Computed values

* W₃MoO₁₂ (space group I4mm), -2.4% [110] uniaxial strain: r2SCAN meta-GGA cell volume per atom 14.0 Å³ per atom
* Co₂ZnNb₂O₈ (space group C2/c): PBE+U unit-cell parameter a 9.032 Å, unit-cell parameter b 8.481 Å, unit-cell parameter c 9.723 Å, lattice angle β of the conventional cell 115.9 degrees
* Sr₂HfZrO₆ (space group Pmm2): DFT (PBEsol) formation energy from the elements -3.42 eV/atom
* Ba₂ZrPbO₆ (space group P4/mmm): SevenNet-l3i5 (machine-learned potential) cell volume per atom 15.9 Å³ per atom
* B2 LuAu, (111) biaxial strain, ε = -2%: DFT (PBE) cell volume per atom 21.7 Å³ per atom [experiment: unstrained LuAu (Pm-3m): volume 21.35 Å³/atom (diffraction)]
* MgPbSSe (space group P3m1): AM05 calculated band gap 1.09 eV
* ZrSiC2 (space group Pm): PET-OMAD-S (machine-learned potential) (remark: without LO-TO splitting) highest phonon wavenumber at q = 0 (without LO–TO splitting) 845 cm-1
* Li2CoGaF7 (space group Imma): PBE+U total magnetic moment per atom 0.27 μB/atom
* SrCuO2 (space group Cmcm), -1% biaxial strain in the (001) plane: PBE+D3(BJ) electronic DOS in a window of about ±0.2 eV centered on the Fermi energy 0.177 states/eV per atom
* dhcp Al (space group P63/mmc), at 1.5 GPa: r2SCAN meta-GGA (remark: without LO-TO splitting) highest phonon wavenumber at q = 0 (without LO–TO splitting) 359 cm-1
* Cd₃Hf₂SnO₉ (space group P3m1), using the Pb₃Hf₂SnO₉ cell parameters: HSE06@PBE calculated band gap 1.63 eV
* Cu₂STe (space group Cm), using the Mn₂STe cell parameters: optB88-vdW calculated band gap 0.00 eV
* BaSr₂Ta₃O₉ (space group P4/mmm): MACE-MPA-0 (machine-learned potential) elastic stiffness constant C44 51.21 GPa, ν (Hill average) 0.320, longitudinal wave velocity of the polycrystalline aggregate 5.777 km s⁻¹, S-wave velocity of the polycrystalline material 2.975 km s⁻¹, θD from the mean sound velocity 415.3 K
* BiGe₂SbTe₅ (space group P3m1): PBE+rVV10L hole eff. mass (directional harmonic avg.) 0.081 m0
* GeSi₅ (space group C2/m), -2% [010] uniaxial strain: GFN1-xTB (tight binding) calculated smallest direct gap 0.526 eV
* WMoAgAl₅ (space group P4/mmm): DFT-LDA compression modulus 161 GPa
* SbCoS₃ (space group P4mm), at 7.5 GPa: DFT (PBEsol) cell volume per atom 16.9 Å³ per atom
* oP10-chromium tetraboride: WC cell volume per atom 7.3 Å³ per atom [experiment: CrB4 (Immm): volume 7.45 Å³/atom (diffraction)]
* wurtzite MgS (space group P63mc): DFT (PBEsol) calculated band gap 3.31 eV
* BiSb₅Se₃Te₆, two-dimensional (2D) nanosheet, uniaxially strained by +1.5% along a shortest lattice vector, transverse dimensions unchanged: DFT (PBEsol) electron affinity (EA) 4.55 eV
* hafnium zirconate (space group Cmmm): PBE0@PBE calculated smallest direct gap 6.473 eV
* PtCoOSe (space group R3m): DFT (PBEsol) cell volume per atom 13.6 Å³ per atom
* NaAsSe₂ (space group R3̄m): DFT (PBE) formation energy from the elements -0.52 eV/atom
* PbAg₂ZrTe₄ (space group Cmm2): SevenNet-l3i5 (machine-learned potential) G_Hill 3.45 GPa, polycrystalline Young's modulus (Hill) 9.46 GPa, ν (Hill average) 0.373, longitudinal wave velocity of the polycrystalline aggregate 1.702 km s⁻¹, S-wave velocity of the polycrystalline material 0.767 km s⁻¹, θD from the mean sound velocity 77.76 K
* nickel diselenide (space group Pa3̄), (111) biaxial strain, ε = +3%: DFT (PBE) electronic DOS in a window of about ±0.4 eV centered on the Fermi energy 0.638 states/eV per atom
* KCuCl₂ (space group P4/mmm): DFT (PBE) (remark: without LO-TO splitting) highest phonon wavenumber at q = 0 (without LO–TO splitting) 265 cm-1
* orthorhombic perovskite barium plumbate: r2SCAN meta-GGA unit-cell parameter a 6.053 Å, unit-cell parameter b 8.547 Å, unit-cell parameter c 6.128 Å, mass density 8.224 g/cm³, ⟨dNN⟩ 2.278 Å, minimum distance from O to its nearest neighbors 2.175 Å [experiment: a = 6.007, b = 8.476, c = 6.063 Å (diffraction, on the paper's own axes); BaPbO3 (perovskite type): density 8.352 g/cm³ (X-ray cell volume)]
* Ba₂RuNbO₆ (space group P4/mmm): r2SCAN meta-GGA mass density 6.998 g/cm³, ⟨dNN⟩ 2.160 Å, unit-cell parameter a 4.074 Å, unit-cell parameter c 8.073 Å, ⟨dNN⟩ (Ru site, 6-fold coordination) 2.051 Å
* Al₄NPAs₂ (space group Pmm2): PBE+D3(BJ) mass density 3.153 g/cm³, ⟨dNN⟩ 2.123 Å, unit-cell parameter a 3.717 Å, unit-cell parameter b 6.212 Å, unit-cell parameter c 6.904 Å, d_avg (Al site to first-shell neighbours) 2.136 Å
* MgCd₂ZnS₄ (space group P3m1): DFT (PBEsol) elastic stiffness constant C13 45.06 GPa, elastic stiffness constant C33 108.6 GPa, elastic stiffness constant C44 16.40 GPa, ν (Hill average) 0.359, longitudinal wave velocity of the polycrystalline aggregate 4.697 km s⁻¹, S-wave velocity of the polycrystalline material 2.200 km s⁻¹
* trisodium arsenide (space group Fm3̄m): DFT (PBEsol) unit-cell parameter a 7.091 Å, mass density 2.680 g/cm³, ⟨dNN⟩ 3.071 Å [experiment: Na3As (P63/mmc): density 2.37 g/cm³ (X-ray density)]
* Mn2Te3 (space group R-3): revTPSS total magnetic moment per atom 0.00 μB/atom